Task: estimate the GGA-PBEsol result for HfZrO4 (space group Pc) (at 4 GPa).
Answer: lattice parameter a 5.051 angstrom, unit-cell edge length b 5.185 angstrom, lattice constant c 5.191 angstrom, crystal density 8.255 g/cm^3 and mean nearest-neighbour (NN) spacing 2.064 angstrom

In the lab, Na3MnCPO7 (P21/m) shows a = 8.986, b = 6.736, c = 5.16 Å (300 K, powder X-ray diffraction, on the paper's own axes). In the lab, unstrained Na3MnCPO7 (sidorenkite, P21/m) shows a density of 2.9 g/cm³.
Q: What does GGA-PBEsol give for Na3MnCPO7 (space group P21/m) (-2% uniaxial strain along [001])?
A: The lattice parameter a is 5.189 angstrom, the unit-cell edge length b is 6.762 angstrom, the lattice constant c is 8.792 angstrom, the crystal density is 3.002 g/cm^3, the mean nearest-neighbour (NN) spacing is 1.683 angstrom and the smallest first-neighbour distance of phosphorus is 1.546 angstrom.

Task: estimate the GGA-PBEsol result for EuMnCoAs2 (space group I-4m2) (+1.2% uniaxial strain along [110]).
Answer: lattice parameter a 3.952 angstrom, lattice constant c 10.44 angstrom, crystal density 8.465 g/cm^3, mean nearest-neighbour (NN) spacing 2.465 angstrom, smallest first-neighbour distance of europium 3.126 angstrom and maximum first-shell Eu–neighbour separation r_max 3.274 angstrom

Experimentally, SiO2 (LHP tridymite, P6322) at ambient pressure has a = 5.05, c = 8.26 Å (high-temperature phase, listed with 400 C). Experimentally, SiO2 (phase not stated) at ambient pressure has a density of 2.6 g/cm³ (298 K).
Task: estimate the GGA-PBE result for silicon dioxide (SiO2) (space group P6_322) (under 2 GPa pressure).
Answer: lattice parameter a 4.978 angstrom, lattice constant c 8.609 angstrom, crystal density 2.160 g/cm^3, mean nearest-neighbour (NN) spacing 1.616 angstrom, smallest first-neighbour distance of silicon 1.609 angstrom and maximum first-shell Si–neighbour separation r_max 1.623 angstrom

Task: estimate the GGA-PBE result for Er6Co2In (space group Immm).
Answer: lattice parameter a 9.329 angstrom, unit-cell edge length b 9.507 angstrom and lattice constant c 9.902 angstrom

Q: What does GGA-PBE give for MgZnO2 (space group P3m1) (+1% biaxial strain in the (0001) plane)?
A: The lattice parameter a is 3.331 angstrom, the lattice constant c is 10.32 angstrom, the crystal density is 4.074 g/cm^3, the mean nearest-neighbour (NN) spacing is 2.004 angstrom, the smallest first-neighbour distance of zinc is 2.009 angstrom and the maximum first-shell Zn–neighbour separation r_max is 2.028 angstrom.

Task: estimate the GGA-PBE result for Ti3P2S3 (space group P-62m) (under biaxial strain of -0.5% in the (0001) plane).
Answer: lattice parameter a 6.759 angstrom, lattice constant c 3.401 angstrom, crystal density 3.723 g/cm^3, mean nearest-neighbour (NN) spacing 2.437 angstrom, smallest first-neighbour distance of phosphorus 2.679 angstrom and maximum first-shell P–neighbour separation r_max 2.679 angstrom

As measured, FeCr2Se4 (monoclinic, NiAs-related, C2/m) has a density of 5.71 g/cm³ (X-ray).
Q: What does LDA give for FeCr2Se4 (space group C2/m)?
A: The lattice parameter a is 12.11 angstrom, the unit-cell edge length b is 3.242 angstrom, the lattice constant c is 5.908 angstrom, the crystal density is 7.557 g/cm^3, the mean nearest-neighbour (NN) spacing is 2.340 angstrom and the lattice parameter β (conventional cell) is 115.7 deg.

Q: What does GGA-PBEsol give for BaSrHf2O6 (space group P4/mmm) (under biaxial strain of -1.6% in the (110) plane)?
A: The lattice parameter a is 5.810 angstrom, the lattice constant c is 4.058 angstrom, the crystal density is 8.220 g/cm^3, the mean nearest-neighbour (NN) spacing is 2.187 angstrom, the smallest first-neighbour distance of oxygen is 2.029 angstrom and the maximum first-shell O–neighbour separation r_max is 2.090 angstrom.

In the lab, unstrained Se (grey, P3121) shows a density of 4.82 g/cm³ (293 K). In the lab, unstrained Se (hexagonal, P3121) shows a = 4.36 Å (298 K).
Q: What does PBE+D3(BJ) give for trigonal Se (space group P3221) (+1.6% uniaxial strain along [11-20])?
A: The lattice parameter a is 4.063 angstrom, the lattice constant c is 5.119 angstrom, the crystal density is 5.322 g/cm^3, the mean nearest-neighbour (NN) spacing is 2.440 angstrom, the smallest first-neighbour distance of selenium is 2.440 angstrom and the maximum first-shell Se–neighbour separation r_max is 2.444 angstrom.

In the lab, HgTe (zincblende, F-43m) shows a density of 8.08 g/cm³.
Q: What does GGA-PBEsol give for mercuric telluride (HgTe) (space group P3_221)?
A: The lattice parameter a is 4.517 angstrom, the lattice constant c is 10.16 angstrom, the crystal density is 9.103 g/cm^3 and the mean nearest-neighbour (NN) spacing is 2.743 angstrom.

Q: What does GGA-PBE give for In2Ga3As5 (space group R3m) (under biaxial strain of +1% in the (0001) plane)?
A: The lattice parameter a is 4.235 angstrom, the lattice constant c is 51.19 angstrom, the crystal density is 5.096 g/cm^3, the mean nearest-neighbour (NN) spacing is 2.542 angstrom, the smallest first-neighbour distance of indium is 2.630 angstrom and the maximum first-shell In–neighbour separation r_max is 2.676 angstrom.

Q: What does GGA-PBEsol give for CuInC2O6 (space group R-3) (under 1.5 GPa pressure)?
A: The lattice parameter a is 4.778 angstrom, the lattice constant c is 15.42 angstrom, the crystal density is 4.876 g/cm^3, the mean nearest-neighbour (NN) spacing is 1.473 angstrom, the smallest first-neighbour distance of carbon is 1.296 angstrom and the maximum first-shell C–neighbour separation r_max is 1.296 angstrom.

Task: estimate the LDA result for CdZnV2O7 (space group C2).
Answer: lattice parameter a 6.572 angstrom, unit-cell edge length b 8.621 angstrom, lattice constant c 4.925 angstrom, crystal density 4.766 g/cm^3, mean nearest-neighbour (NN) spacing 1.773 angstrom and lattice parameter β (conventional cell) 102.0 deg

Q: What does GGA-PBE give for InGaAlN3 (space group Cm)?
A: The lattice parameter a is 17.14 angstrom, the unit-cell edge length b is 3.291 angstrom, the lattice constant c is 5.747 angstrom, the crystal density is 5.512 g/cm^3, the mean nearest-neighbour (NN) spacing is 1.959 angstrom and the lattice parameter β (conventional cell) is 109.5 deg.

Task: estimate the r²SCAN result for Mo2SiGe3 (space group Pm) (under biaxial strain of +2% in the (001) plane).
Answer: lattice parameter a 6.403 angstrom, unit-cell edge length b 3.497 angstrom, lattice constant c 8.455 angstrom, crystal density 7.682 g/cm^3, mean nearest-neighbour (NN) spacing 2.592 angstrom and smallest first-neighbour distance of silicon 2.526 angstrom

Q: What does GGA-PBEsol give for Ti7C3N4 (space group I4mm) (under 4.5 GPa pressure)?
A: The lattice parameter a is 2.983 angstrom, the lattice constant c is 29.59 angstrom, the crystal density is 5.386 g/cm^3, the mean nearest-neighbour (NN) spacing is 2.099 angstrom, the smallest first-neighbour distance of nitrogen is 2.083 angstrom and the maximum first-shell N–neighbour separation r_max is 2.131 angstrom.

Q: What does PBE+D3(BJ) give for WSSe (space group R3m)?
A: The lattice parameter a is 3.220 angstrom, the lattice constant c is 18.55 angstrom, the crystal density is 8.820 g/cm^3, the mean nearest-neighbour (NN) spacing is 2.452 angstrom, the smallest first-neighbour distance of tungsten is 2.412 angstrom and the maximum first-shell W–neighbour separation r_max is 2.533 angstrom.

Task: estimate the PBE+D3(BJ) result for W3ZrSe8 (space group Pmm2) (-0.5% uniaxial strain along [001]).
Answer: lattice parameter a 3.353 angstrom, unit-cell edge length b 12.70 angstrom, lattice constant c 5.816 angstrom, crystal density 8.545 g/cm^3, mean nearest-neighbour (NN) spacing 2.555 angstrom and smallest first-neighbour distance of selenium 2.543 angstrom

Q: What does GGA-PBEsol give for Cu6SnSi (space group Pmm2) (ε_[010] = +2.4%, uniaxial)?
A: The lattice parameter a is 4.107 angstrom, the unit-cell edge length b is 5.603 angstrom, the lattice constant c is 4.462 angstrom, the crystal density is 8.538 g/cm^3, the mean nearest-neighbour (NN) spacing is 2.534 angstrom and the smallest first-neighbour distance of copper is 2.505 angstrom.

Q: What does r²SCAN give for ZrNb2TaSi8 (space group C222)?
A: The lattice parameter a is 4.862 angstrom, the unit-cell edge length b is 8.720 angstrom, the lattice constant c is 8.500 angstrom, the crystal density is 6.290 g/cm^3, the mean nearest-neighbour (NN) spacing is 2.569 angstrom and the smallest first-neighbour distance of zirconium is 2.635 angstrom.

Q: What does GGA-PBEsol give for In5P2Sb3 (space group R3m)?
A: The lattice parameter a is 4.422 angstrom, the lattice constant c is 54.34 angstrom, the crystal density is 5.419 g/cm^3 and the mean nearest-neighbour (NN) spacing is 2.667 angstrom.

When AuZn (Pm-3m) is measured, a = 3.15 Å (β' cP2).
Task: estimate the GGA-PBEsol result for CsCl-type AuZn.
Answer: lattice parameter a 3.134 angstrom, crystal density 14.15 g/cm^3 and mean nearest-neighbour (NN) spacing 2.714 angstrom

Task: estimate the GGA-PBE result for Rh2Co2Pb5 (space group Fmmm).
Answer: lattice parameter a 5.689 angstrom, unit-cell edge length b 9.734 angstrom and lattice constant c 26.88 angstrom